Calculated properties

mercurous bromide (HgBr) (I4/mmm) / r2SCAN+D4 / lattice energy: 141.5 kJ/mol
sodium chloride (NaCl) (Cmcm) / r2SCAN / ΔE_f: -2.02 eV/atom; vs experiment: NaCl (halite, Fm-3m): formation enthalpy -411 kJ/mol (298.15 K)
LiLaOSe (P4/nmm) / r2SCANh / theoretical energy band gap: 3.88 eV
calcium sulfate (CaSO4) (P-43m) / r2SCAN / magnetization M: 0.00 μB/atom
tellurium trioxide (TeO3) (R-3c) / r2SCAN+rVV10 / volume per atom: 11.3 Å³ per atom; vs experiment: volume 11.27 Å³/atom (diffraction)
TiAuSn (F-43m) / PBE / largest atom-resolved magnetic moment: 0.71 μB / saturation magnetisation μ_0M_s: 0.15 T / absolute spin polarisation at the Fermi level: 86 % / ferromagnetic stabilization energy relative to the lowest competing magnetic order: 2 meV per magnetic atom
La2RhGe2 (C2/m) / PBE / calculated density: 7.14 g cm⁻³ / decomposition energy (negative if stable): 6 meV per atom / crystal binding energy relative to isolated atoms: 5.21 eV/atom / DOS(E_F): 0.76 per eV per atom
LiMnNiSn (F-43m) / PBE / volume per atom: 14.9 Å³ per atom
BaNiO2 (I-42d) / r2SCAN+U / theoretical energy band gap: 2.48 eV
delafossite silver chromite (R-3m) / r2SCAN+U / calculated density: 6.62 g cm⁻³; vs experiment: density 6850 kg/m³
lithium aluminum disulfide (LiAlS2) (P3_221) / r2SCAN / ΔE_f: -1.38 eV/atom
Cs3Sc2Br9 (P-3m1) / HSE06 / theoretical smallest valence-to-conduction band separation at the same k-point: 4.23 eV